Simulation summary

formula & symmetry & case & method & volume per atom [Å³/atom] & expt. \\
\hline
39R-carborundum & - & under biaxial strain of -1.5% in the (11$\bar{2}$0) plane & EDIP (force field) & 10.2 & unstrained SiC (P3m1): volume = 10.34 Å³/atom (diffraction) \\
ordered Sn$_{0.5}$Ge$_{0.5}$O$_{2}$ & Pmn2$_{1}$ & under biaxial strain of -1.6% in the (001) plane & rigid-ion Morse (force field) & 10.5 & - \\
Ag$_{3}$Ni$_{3}$Sn$_{2}$ & P$\bar{4}$m2 & - & DFT-LDA & 14.8 & - \\
FeCu & R$\bar{3}$m & - & PET-OMat-S (machine-learned potential) & 11.7 & - \\
CsBe$_{2}$BO$_{3}$F$_{2}$ & R32 & - & GGA-PBE & 14.2 & volume = 13.58 Å³/atom (293 K, diffraction) \\
InGa$_{2}$AlSb$_{4}$ & R3m & uniaxial strain ∥ [11$\bar{2}$0]: -1% & MACE-MPA-0 (machine-learned potential) & 31.2 & - \\
RuNbN$_{2}$ & P3m1 & - & GGA-PBE & 12.6 & - \\
BaSrAl$_{7}$Ge & P4mm & under biaxial strain of +1% in the (001) plane & GGA-PBE & 23.3 & - \\
Zr2Si & I4/mcm & +3% biaxial strain in the (001) plane & GGA-PBEsol & 19.7 & unstrained Zr2Si (I4/mcm): volume = 19.29 Å³/atom (diffraction) \\
IrPd$_{3}$Si$_{4}$ & P4mm & - & r2SCAN meta-GGA & 14.1 & - \\
Ba$_{2}$CuS$_{3}$ & P$\bar{6}$ & - & PET-OMat-S (machine-learned potential) & 35.6 & - \\
TiGeO4 & F-43m & - & r2SCAN meta-GGA & 22.7 & - \\
Au$_{2}$CuSn$_{3}$ & Cm & under biaxial strain of -1% in the (010) plane & GGA-PBEsol & 21.0 & - \\
MnFe$_{2}$ & Fmmm & - & PET-OMat-S (machine-learned potential) & 11.2 & - \\
MnFeCoIn & F$\bar{4}$3m & - & optB88-vdW & 13.5 & - \\
Hf3Ge2SiN8 & Pm & - & r2SCAN meta-GGA & 14.1 & - \\
ordered W$_{0.5}$Mo$_{0.5}$N & P3m1 & ordering with P3m1 symmetry, 6% of pairs unlike & PET-OMat-S (machine-learned potential) & 10.2 & - \\
BaGa2Al2 & Imm2 & - & GGA-PBE & 23.6 & - \\
Cs$_{2}$SeBr$_{6}$ (cesium hexabromoselenate(IV)) & Fm$\bar{3}$m & - & GGA-PBEsol & 33.9 & - \\
Cs$_{2}$TlFeF$_{6}$ & Fm$\bar{3}$m & - & PET-OMat-S (machine-learned potential) & 20.6 & - \\
GaAlAs2 & P-4m2 & - & GFN1-xTB (tight binding) & 22.8 & - \\
KBiSn2O6 & Fm-3m & - & MACE-MPA-0 (machine-learned potential) & 13.5 & - \\
Cu$_{2}$S (dicopper sulfide) & Pn$\bar{3}$m & - & MACE-MPA-0 (machine-learned potential) & 20.4 & Cu2S (P43212): volume = 15.02 Å³/atom (diffraction) \\
W$_{2}$MnB$_{2}$ & P4/mbm & - & GGA-PBEsol & 10.4 & volume = 10.58 Å³/atom (diffraction) \\